Computed values

Q: What does r2SCAN give for cubic barium zirconium lead oxide Ba<sub>2</sub>ZrPbO<sub>6</sub> (Fm-3m)?
A: The average volume per atom is 15 A^3/atom.

Task: estimate the r²SCAN+rVV10 result for Pb2ZrTiO6 (P4/mmm) (remark: without LO-TO splitting).
Answer: highest-frequency Γ mode without LO–TO splitting 767 1/cm

Q: What does PBEsol give for cubic calcium germanide Ca<sub>2</sub>Ge (Fm-3m)?
A: The heat of formation is -0.6 eV atom⁻¹.

Experiment gives CdO (Fm-3m) a volume of 12.95 Å³/atom (diffraction).
Task: estimate the PBE result for CdO (F-43m).
Answer: average volume per atom 17 A^3/atom

Q: What does WC give for FeCoSi4 (Fd-3m) (remark: doubtful: it includes the strain energy of another functional's geometry)?
A: The heat of formation is -0.4 eV atom⁻¹.

Task: estimate the r2SCAN result for hexagonal molybdenum tantalum sulfide MoTaS<sub>4</sub> (P-6m2).
Answer: electronic DOS in a window of about ±0.2 eV centered on the Fermi energy 0.375 states/eV per atom

Q: What does PBE give for trigonal lead cadmium sulfide PbCdS<sub>2</sub> (P3m1) (pressure: 4.5 GPa)?
A: The average volume per atom is 28 A^3/atom.

Q: What does PBEsol give for ScInN2 (R-3m) (+1.6% uniaxial strain along [0001], other dimensions held)?
A: The average nearest-neighbour interatomic distance is 2.275 Å, the shortest Sc–neighbor distance in the first coordination shell is 2.256 Å and the longest Sc–neighbour distance in the first coordination sphere is 2.256 Å.

Q: What does PBEsol give for rhombohedral Co<sub>2</sub>PF (R-3m)?
A: The lattice parameter a is 2.674 Å, the c is 19.50 Å, the crystal density is 6.926 g/cm^3, the average nearest-neighbour interatomic distance is 2.213 Å, the shortest P–neighbor distance in the first coordination shell is 2.184 Å and the longest P–neighbour distance in the first coordination sphere is 2.184 Å.

Task: estimate the PBE result for monoclinic AsPO<sub>5</sub> (Cc).
Answer: unit-cell edge length b 17.34 Å, c 5.017 Å, crystal density 2.896 g/cm^3, average nearest-neighbour interatomic distance 1.588 Å and β angle of the conventional unit cell 123.0 deg

In the lab, NbKO3 (P4mm) shows a volume of 12.98 Å³/atom (diffraction).
Task: estimate the PBEsol result for rhombohedral NbKO<sub>3</sub>.
Answer: average volume per atom 13 A^3/atom

Q: What does LDA give for tetragonal strontium titanium ruthenium oxide Sr<sub>2</sub>TiRuO<sub>6</sub> (I4/m) (+0.8% isotropic strain within the (001) plane)?
A: The theoretical band gap is 0.0 eV.

Q: What does RPBE give for cubic intermetallic ReNiBi (F-43m)?
A: The Θ<sub>D</sub> (elastic) is 168.6 K.

Measurements on Ge0.9Sn0.1 (alloy, Fd-3m) find a smallest direct gap of 0.53 eV (film, 59 nm, 82 K, photovoltage spectroscopy).
Q: What does PBEsol give for orthorhombic Ge<sub>9</sub>Sn (Imm2)?
A: The theoretical band gap is 0.0 eV.

Measurements on Co (Fm-3m) find a C44 of 92 GPa (298 K) and a Debye temperature of 410 K (cubic). Measurements on Co (P63/mmc) find a transverse speed of sound of 3.049 km/s (298 K). Measurements on Co (cubic close-packed (fcc), nanocrystalline, Fm-3m) find an ordered moment of 1.8 μB (film, 21.6 nm, for Co, 300 K, SQUID magnetometry).
Task: estimate the PBE result for fcc Co.
Answer: c<sub>44</sub> 149.7 GPa, largest on-site spin moment 1.755 μ_B, v<sub>t</sub> (polycrystal) 3.419 km/s and Θ<sub>D</sub> (elastic) 512.4 K

Q: What does PBE give for a 2D sheet of WSSe (remark: doubtful)?
A: The E<sub>vac</sub> − E<sub>CBM</sub> is 4.1 eV.

In the lab, LaScO3 (Pnma) shows a volume of 13.31 Å³/atom (diffraction).
Q: What does PBEsol give for hexagonal lanthanum scandium oxide LaScO<sub>3</sub> (P6<sub>3</sub>/mmc)?
A: The average volume per atom is 15 A^3/atom.

Q: What does PBEsol give for orthorhombic zirconium titanium hydride ZrTiH<sub>2</sub> (Pmmm) (under uniaxial strain of +3% in the [010] direction, other dimensions fixed)?
A: The average nearest-neighbour interatomic distance is 1.921 Å, the shortest Zr–neighbor distance in the first coordination shell is 2.032 Å and the longest Zr–neighbour distance in the first coordination sphere is 2.032 Å.

When InAg2Li (Fm-3m) is measured, the volume is 17.72 Å³/atom (diffraction).
Q: What does PBE give for Heusler InAg<sub>2</sub>Li?
A: The average volume per atom is 18 A^3/atom.

Task: estimate the r²SCAN+rVV10 result for rhombohedral ScInAsCl (R3m) (pressure: 8 GPa).
Answer: theoretical band gap 0.9 eV

Q: What does mBJ give for trigonal gallium aluminum nitride GaAlN<sub>2</sub> (P3m1)?
A: The theoretical band gap is 3.8 eV.

Q: What does PET-OMAD-S (machine-learned potential) give for rhombohedral magnesium zinc oxide MgZn<sub>7</sub>O<sub>8</sub> (R3m) (-1% isotropic strain within the (10-10) plane)?
A: The E<sub>strain</sub> is 1.312 meV/atom and the direction-averaged in-plane stress σ<sub>ip</sub> (positive for tension) is -1.782 GPa.

Task: estimate the r2SCAN result for orthorhombic intermetallic La<sub>2</sub>Ag<sub>3</sub>Pd<sub>3</sub>Al<sub>4</sub> (Amm2) (-2.4% isotropic strain within the (100) plane).
Answer: electronic DOS in a window of about ±0.4 eV centered on the Fermi energy 0.462 states/eV per atom, E<sub>strain</sub> 12.05 meV/atom and direction-averaged in-plane stress σ<sub>ip</sub> (positive for tension) -4.405 GPa

Task: estimate the PBE result for FeTaSe4 (Cmmm) (remark: not the ground state).
Answer: total magnetic moment per atom 0.3 Bohr magnetons per atom

Task: estimate the GW (G0W0@LDA) result for trigonal Al<sub>3</sub>P<sub>2</sub>As (P3m1).
Answer: theoretical smallest direct gap 2.993 eV

Q: What does r2SCAN give for orthorhombic intermetallic MnFePtNi (Cmmm)?
A: The total magnetic moment per atom is 1.8 Bohr magnetons per atom.

Task: estimate the LDA result for orthorhombic iron nickel boride FeNiB<sub>2</sub> (Pmc2<sub>1</sub>) (-0.8% [010] uniaxial strain) (remark: doubtful).
Answer: electronic DOS in a window of about ±0.2 eV centered on the Fermi energy 0.233 states/eV per atom

Q: What does r2SCAN give for a 2D sheet of SnSb<sub>2</sub>Se<sub>2</sub>Te<sub>2</sub> (ε = +3.2% along the shortest lattice translation, zero transverse strain)?
A: The average nearest-neighbour interatomic distance is 2.929 Å, the thickness between the outermost atoms is 10.91 Å, the shortest Sb–neighbor distance in the first coordination shell is 2.976 Å and the longest Sb–neighbour distance in the first coordination sphere is 3.040 Å.

Experiment gives unstrained CuCl (F-43m) a band gap of 3.4 eV (0 K).
Q: What does mBJ give for wurtzite CuCl (+1% [1-100] uniaxial strain)?
A: The theoretical smallest direct gap is 1.697 eV.

Q: What does WC give for cubic InB<sub>3</sub>P<sub>4</sub> (P-43m) (remark: without LO-TO splitting)?
A: The highest-frequency Γ mode without LO–TO splitting is 647 1/cm.

Q: What does MACE-MPA-0+D3(BJ) (machine-learned potential) give for Sc2CdSnO6 (P-6m2)?
A: The bulk modulus B is 138 GPa.

Task: estimate the LAK result for orthorhombic intermetallic Lu<sub>2</sub>ScNb (Pmm2).
Answer: electronic DOS in a window of about ±0.2 eV centered on the Fermi energy 0.957 states/eV per atom and mean carrier speed at the Fermi energy 2.578 10⁵ m/s